Computed values

| Crystal | Symmetry | System | Theory | Remark | Result | lab value |
|---|---|---|---|---|---|---|
| Ag1 Hf1 Ti1 | P4/nmm | - | MACE-MPA-0 (machine-learned potential) | - | Voigt–Reuss–Hill shear modulus 36.32 GPa; Hill-averaged Young's modulus 98.02 GPa; C11 124.0 GPa; C12 94.16 GPa; C13 95.73 GPa; C33 170.4 GPa | - |
| Cd1 Mg1 Te4 Zn2 | Cm | - | PBEsol | - | transverse sound velocity vt of the polycrystalline aggregate 1.808 km s⁻¹; Debye temperature derived from elastic moduli 192.7 K | - |
| Au1 In3 Pd2 | P4/mmm | - | PET-MAD-S 1.6 (machine-learned potential) | without LO-TO splitting | highest phonon wavenumber at q = 0 (without LO–TO splitting) 150 cm-1 | - |
| Pd1 Rh2 Zn3 | P4/mmm | - | HSE12s | - | cell volume per atom 13.6 A^3/atom | - |
| Al1 Cu1 Nb1 Ru1 | F-43m | - | PBEsol | - | lowest zone-center optical phonon frequency (negative if imaginary) 125.6 cm-1 | - |
| ordered GaP0.2As0.8 | I-4 | - | MACE-MPA-0 (machine-learned potential) | - | Voigt–Reuss–Hill shear modulus 37.48 GPa; Hill-averaged Young's modulus 95.41 GPa; C11 111.3 GPa; C12 44.68 GPa; C13 53.25 GPa; C33 105.0 GPa | - |
| Ca1 Hf2 O7 Zr1 | C2 | -1% biaxial strain in the (001) plane | r2SCAN | - | cell volume per atom 15.2 A^3/atom | - |
| monoclinic KO3Cl | P21/m | - | HLE16 | - | computed lowest direct bandgap 6.346 eV | band gap = 8.0 eV (reflection and photoemission yield spectra) |
| Al3 As2 Sb1 | Pmn21 | - | r2SCAN | without LO-TO splitting | highest phonon wavenumber at q = 0 (without LO–TO splitting) 376 cm-1 | - |
| B2 VRu | - | -1% biaxial strain in the (111) plane | r2SCAN | - | cell volume per atom 13.2 A^3/atom | unstrained VRu (Pm-3m): volume = 13.50 Å³/atom (diffraction) |
| Cu1 In1 Se2 | Pm | at 0.5 GPa | r2SCAN+D3(BJ) | - | lowest zone-center optical phonon frequency (negative if imaginary) 38.83 cm-1 | - |
| N3 O2 S1 Sc6 | C2/m | - | HSE06 | - | electronic density of states near the Fermi level (within about 0.4 eV) 0.236 states/eV per atom; Voigt–Reuss–Hill shear modulus 124.2 GPa; Hill-averaged Young's modulus 301.6 GPa; maximum phonon frequency at Γ (simulation cell) 583.1 cm-1; excess enthalpy over a mechanical mixture of R-3m Sc2NO and R-3m Sc2NS 81.14 meV atom⁻¹; Poisson's ratio (Voigt–Reuss–Hill average) 0.214 | - |